| formula | space group | system | theory | atomic volume [Å³ per atom] | lab value |
|---|---|---|---|---|---|
| WB4 (tungsten tetraboride) | Immm, no. 71 | - | DFT (r2SCAN) | 8.5 | WB4 (P63/mmc): volume 7.42 Å³/atom (diffraction) |
| CGe8Si3 | P3m1 | - | MACE-MPA-0 (machine-learned potential) | 20.7 | - |
| chalcopyrite copper aluminum ditelluride | - | -1.5% uniaxial strain along [001] | PET-OMat-S (machine-learned potential) | 27.9 | - |
| ordered Na0.5Li0.5CaI3 | R3, no. 146 | - | DFT (PBEsol) | 36.1 | - |
| PtSi4 | Ccce, no. 68 | at 7.5 GPa | DFT (r2SCAN) | 14.6 | - |
| ScPd2Sb | Fm-3m, no. 225 | - | PBEsol+SOC | 17.3 | - |
| ordered Ge0.5Sn0.5PbC | I-4m2, no. 119 | - | DFT (PBEsol) | 21.6 | - |
| W3CrO12 | I4mm, no. 107 | - | DFT-LDA | 13.2 | - |
| Li2TaO3 | C2/m, no. 12 | Imm2 order | DFT (PBEsol) | 9.1 | - |
| V4Si2CN | P-3m1, no. 164 | - | DFT (r2SCAN) | 11.1 | - |
| AsSe2 | C2, no. 5 | - | r2SCAN+D3(BJ) | 26.4 | - |
| Pd9NiIn2 | P4/mmm, no. 123 | - | DFT (PBEsol) | 14.9 | - |